DFT results

| crystal | space group | method | V/N [Å^3/atom] | measured |
|---|---|---|---|---|
| Sn4SSeTe2 | P4mm | PBEsol | 28 | - |
| ordered Ag$_2$Si$_{0.25}$Ge$_{0.75}$S$_3$ | P1 | r2SCAN | 22 | - |
| Li$_3$TeF | Pm$\bar{3}$m | PET-MAD-S 1.6 (machine-learned potential) | 15 | - |
| Y$_6$Sb$_5$Se | C2/m | r2SCAN | 29 | - |
| ordered Zn$_{0.5}$Cd$_{0.5}$SnAs$_2$ | I$\bar{4}$ | MACE-MPA-0 (machine-learned potential) | 28 | - |
| AlKSe$_2$ | C2/c | HSE06 | 31 | - |
| SrPb$_3$O$_4$ | Cmmm | PBEsol | 17 | - |
| ordered YAgSe$_{0.75}$S$_{0.25}$Te | Cm | r2SCAN | 27 | - |
| PtLaSbO$_6$ | P312 | MACE-MPA-0+D3(BJ) (machine-learned potential) | 14 | - |
| ordered K$_{0.5}$Rb$_{0.5}$CdIrCl$_6$ | C2 | PET-OMAD-S (machine-learned potential) | 28 | - |
| Mn2Co3Si | Cmmm | PBEsol | 11 | - |
| In$_2$MgSeSTe$_2$ | P1 | HSE06 | 32 | - |
| rock-salt InN | Fm-3m | vdW-DF3-opt2 | 13 | InN (P63mc): volume = 15.39 Å³/atom (diffraction) |
| Mg$_2$Ba$_2$P$_2$O | I4/mmm | r2SCAN | 22 | - |
| CmCl$_3$ | P6$_3$/m | PBEsol | 24 | - |
| Ag$_5$Au$_4$ | I4/mmm | r2SCAN | 17 | - |